With DFT-LDA, we obtain for PbAlLa [I4_1md] (remark: doubtful: it includes the strain energy of another functional's geometry) an E_f of -0.37 eV atom⁻¹.
With r2SCAN meta-GGA, we obtain for W2PtSi3 [Cm] an E_f of -0.07 eV atom⁻¹.
As measured, CdS (F-43m) has a formation enthalpy of -147.6 kJ/mol (powder, 298 K, oxide melt drop solution calorimetry). Calculations on cubic cadmium sulfide [F-43m] with DFT (PBE) yield an E_f of -0.73 eV atom⁻¹.
Calculations on InCo6ScN2 [P4/mmm] with r2SCAN meta-GGA (remark: doubtful: it includes the strain energy of another functional's geometry) yield an E_f of -0.17 eV atom⁻¹.
With DFT (PBE), we obtain for Al3Sc2YN6 [C2/m] (remark: doubtful: it includes the strain energy of another functional's geometry) an E_f of -1.22 eV atom⁻¹.
With DFT (PBEsol), we obtain for NiZn2H4 [Cmmm] an E_f of 0.09 eV atom⁻¹.
With SevenNet-l3i5 (machine-learned potential), we obtain for InTi3O6 [R3] an E_f of -2.52 eV atom⁻¹.
Calculations on Al2Hf3Ba3P2 [P-4m2] with DFT (PBE) (remark: doubtful) yield an E_f of -0.01 eV atom⁻¹.
Calculations on Ir3Ru7 [P3m1] with DFT (PBE) yield an E_f of -0.03 eV atom⁻¹.
Calculations on IrTaBa2O6 [P4/mmm] with rSCAN (remark: doubtful: it includes the strain energy of another functional's geometry) yield an E_f of -2.63 eV atom⁻¹.
Calculations on NiCoPd2O4 [P2/m] with r2SCAN meta-GGA (remark: doubtful: it includes the strain energy of another functional's geometry) yield an E_f of -1.01 eV atom⁻¹.
Calculations on InScAl2O6 [Cm] with MACE-MPA-0+D3(BJ) (machine-learned potential) yield an E_f of -2.87 eV atom⁻¹.
Calculations on ordered GeS0.25Se1.75 [C2] with PBE+D3(BJ) (remark: doubtful: it relaxed to a cell whose proportions differ from the given one's by over 8%) yield an E_f of -0.25 eV atom⁻¹.
With r2SCAN+D3(BJ)+SOC, we obtain for Ga3AlP3As [Cm] (remark: doubtful: it includes the strain energy of another functional's geometry) an E_f of -0.55 eV atom⁻¹.
With DFT (PBE), we obtain for NiCoFeSi6 [Imm2] (remark: doubtful: it includes the strain energy of another functional's geometry) an E_f of -0.40 eV atom⁻¹.
Calculations on Tl2SbCl [P-6m2] with PET-OMAD-S (machine-learned potential) (remark: doubtful: it includes the strain energy of another functional's geometry) yield an E_f of -0.21 eV atom⁻¹.
With rSCAN, we obtain for SnSi7 [Cm] (remark: doubtful: it includes the strain energy of another functional's geometry) an E_f of 0.10 eV atom⁻¹.
With DFT (PBEsol), we obtain for CdSnSSe [R3m] an E_f of -0.47 eV atom⁻¹.
With rev-vdW-DF2, we obtain for ReMo2NbS8 [P3m1] an E_f of -0.92 eV atom⁻¹.
With DFT (PBEsol), we obtain for NbSn2S4Se2 [P3m1] (remark: doubtful: it includes the strain energy of another functional's geometry) an E_f of -0.53 eV atom⁻¹.
Experimentally, PtCo (P4/mmm) has a formation enthalpy of -25 kJ/mol (thermochemical compilation). Calculations on PtCo [Pm-3m] with revPBE yield an E_f of 0.08 eV atom⁻¹.
Calculations on RuBiO3 [R3c] with WC yield an E_f of -1.15 eV atom⁻¹.
Calculations on lanthanum aluminum germanide [I4_1md] with DFT (PBEsol) (remark: doubtful: it includes the strain energy of another functional's geometry) yield an E_f of -0.72 eV atom⁻¹.
With DFT-LDA, we obtain for Bi2In4SeTe8 [Cm] (remark: doubtful: it includes the strain energy of another functional's geometry) an E_f of -0.22 eV atom⁻¹.
Calculations on AuNi3In2 [P-6m2] with DFT (PBE) yield an E_f of -0.11 eV atom⁻¹.
Calculations on Al2Mn3La3C2 [P-4m2] with DFT-LDA (remark: doubtful: it includes the strain energy of another functional's geometry) yield an E_f of 0.30 eV atom⁻¹.
With PBEsol+D3(BJ), we obtain for AlGaS3 [R-3c] (remark: doubtful: it includes the strain energy of another functional's geometry) an E_f of -0.87 eV atom⁻¹.
Calculations on ordered Ta0.5Nb0.5N [P3m1] with r2SCAN meta-GGA yield an E_f of -0.94 eV atom⁻¹.
In experiments on CoTi (Pm-3m), the formation enthalpy is -82.6 kJ/mol (298 K, direct synthesis calorimetry). Calculations on CoTi [Pm-3m] with AM05 (remark: not the ground state) yield an E_f of -0.38 eV atom⁻¹.
Calculations on YScSi2O7 [C2] with DFT (PBE) (remark: doubtful: it includes the strain energy of another functional's geometry) yield an E_f of -3.18 eV atom⁻¹.
Calculations on CsTi2P2 [I4/mmm] with DFT (PBEsol) (remark: doubtful: it includes the strain energy of another functional's geometry) yield an E_f of -0.81 eV atom⁻¹.
With DFT (PBE), we obtain for AgCaAs [P-62m] an E_f of -0.79 eV atom⁻¹.